{"compound": "hexagonal SSc2", "space_group": "P63mc", "system": "1 GPa", "method": "r²SCAN", "lattice constant a [angstrom]": 3.527, "unit-cell edge length c [angstrom]": 11.43, "density [g/cc]": 3.290, "mean distance to the closest neighbouring atom [angstrom]": 2.551, "shortest bond length from S to its first coordination sphere [angstrom]": 2.550, "maximum distance from S to its first-shell neighbors [angstrom]": 2.553}
{"compound": "tetragonal CuGa2Te4Tl", "space_group": "I-42m", "method": "GGA-PBEsol", "volume per atom [A^3/atom]": 31.9}
{"compound": "tetragonal HgSe2Zn", "space_group": "P-4m2", "method": "GGA-PBEsol", "heat of formation [eV/atom]": -0.41}
{"compound": "tetragonal CuO8Zn7", "space_group": "P4/mmm", "system": "(110) plane strained biaxially by +1%", "method": "r²SCAN", "strain perpendicular to the (110) plane [%]": -0.925}
{"compound": "YScO3", "space_group": "Pnma", "method": "r²SCAN", "volume per atom [A^3/atom]": 12.3}
{"compound": "Cu12Ga3Ge", "space_group": "Fmm2", "system": "+1% biaxial strain in the (100) plane", "method": "MS1", "density of electronic states g(E) within roughly 0.4 eV on either side of the Fermi level [states/eV per atom]": 0.299}
{"compound": "monoclinic Cd3SeTe5Zn3", "space_group": "P2/m", "system": "1.5 GPa", "method": "r²SCAN", "calculated energy band gap [eV]": 0.00}
{"compound": "wurtzite ZnTe", "space_group": "P63mc", "system": "+1% uniaxial strain along [11-20]", "method": "HSE12s", "calculated Eg^dir [eV]": 2.280, "harmonic average of the effective mass of holes over crystal directions [m0]": 0.329, "measured": "ZnTe (P63mc): band gap = 2.3 eV (nanostructure, micro-photoluminescence of single nanowires at room temperature); unstrained ZnTe (phase not stated): hole mass = 0.6 m_e (weighted average)"}
{"compound": "orthorhombic Ag6CuNi3Ru6", "space_group": "Fmm2", "method": "SevenNet-l3i5 (machine-learned potential)", "GH [GPa]": 27.60, "Young's modulus (Voigt–Reuss–Hill average) [GPa]": 78.34, "Poisson's ratio (Voigt–Reuss–Hill average)": 0.419, "polycrystalline P-wave velocity [km/s]": 4.339, "transverse wave speed cT in a polycrystalline solid [km/s]": 1.619, "θD from the mean sound velocity [K]": 223.2}
{"compound": "cubic In3MnSr", "space_group": "Pm-3m", "system": "under uniaxial strain of +2% in the [001] direction", "method": "r²SCAN", "volume per atom [A^3/atom]": 27.9}
{"compound": "tetragonal CaPb2S3", "space_group": "I4/mmm", "method": "PET-OMAD-S (machine-learned potential)", "C44 [GPa]": 13.16, "Poisson's ratio (Voigt–Reuss–Hill average)": 0.290, "polycrystalline P-wave velocity [km/s]": 3.818, "transverse wave speed cT in a polycrystalline solid [km/s]": 2.075, "θD from the mean sound velocity [K]": 236.4}
{"compound": "orthorhombic Cs2PdS2", "space_group": "Immm", "method": "HLE17", "calculated Eg^dir [eV]": 1.680}
{"compound": "hexagonal Pt2Si3", "space_group": "P63/mmc", "system": "under uniaxial strain of +1% in the [11-20] direction, other dimensions fixed", "method": "WC", "density of electronic states g(E) within roughly 0.2 eV on either side of the Fermi level [states/eV per atom]": 0.298}
{"compound": "monoclinic C5H10N2O6", "space_group": "P21", "method": "rVV10", "calculated Eg^dir [eV]": 4.596}
{"compound": "orthorhombic Mg2N4TaZr", "space_group": "Imma", "system": "ordered, space group Imma, 62% unlike pairs", "method": "GGA-PBEsol", "density of electronic states g(E) within roughly 0.4 eV on either side of the Fermi level [states/eV per atom]": 0.137, "GH [GPa]": 169.1, "Young's modulus (Voigt–Reuss–Hill average) [GPa]": 407.7, "maximum phonon frequency at Γ (simulation cell) [1/cm]": 663.0, "ΔE vs. P2/m order [meV atom⁻¹]": 16.57, "Poisson's ratio (Voigt–Reuss–Hill average)": 0.205}
{"compound": "Na4Y2ScInTe8", "space_group": "C2/m", "method": "r²SCAN", "density [g/cc]": 4.888, "mean distance to the closest neighbouring atom [angstrom]": 3.067, "lattice constant a [angstrom]": 15.09, "b lattice parameter [angstrom]": 8.709, "unit-cell edge length c [angstrom]": 9.028, "conventional unit-cell parameter β [°]": 123.9}
{"compound": "In3Al2As2Sb3", "space_group": "Cm", "system": "-1% biaxial strain in the (001) plane", "method": "GGA-PBEsol", "remark": "doubtful: the gap is so narrow that the bands may be crossed or inverted", "calculated energy band gap [eV]": 0.09}
{"compound": "rhombohedral Mn6Si", "space_group": "R-3m", "method": "r²SCAN+rVV10", "remark": "doubtful: the run may have ended in a false, metastable or unconverged electronic or spin state", "heat of formation [eV/atom]": 0.05}
{"compound": "orthorhombic As2GaIn", "space_group": "Imma", "method": "PET-OMat-S (machine-learned potential)", "heat of formation [eV/atom]": 0.00}
{"compound": "monoclinic Al4AsB2N4P", "space_group": "Cm", "system": "in the Ga4B2N4AsP lattice", "method": "mBEEF", "harmonic average of the effective mass of holes over crystal directions [m0]": 0.434}
{"compound": "monoclinic C4SiTa2Zr4", "space_group": "C2/m", "system": "8 GPa", "method": "r²SCAN+SOC", "density of electronic states g(E) within roughly 0.4 eV on either side of the Fermi level [states/eV per atom]": 0.310}
{"compound": "cubic CdHg3S4", "space_group": "P-43m", "system": "in the MgHg3S4 lattice", "method": "BLYP", "bulk elastic modulus [GPa]": 51}
{"compound": "cubic Cl6Cs2InLi", "space_group": "Fm-3m", "method": "r²SCAN", "volume per atom [A^3/atom]": 27.6, "measured": "Cl6Cs2InLi (R-3m): volume = 28.02 Å³/atom (diffraction)"}
{"compound": "Ca4MgIn3", "space_group": "R-3m", "method": "GGA-PBEsol", "lowest ω_opt(Γ) (< 0 if imaginary) [1/cm]": 57.93}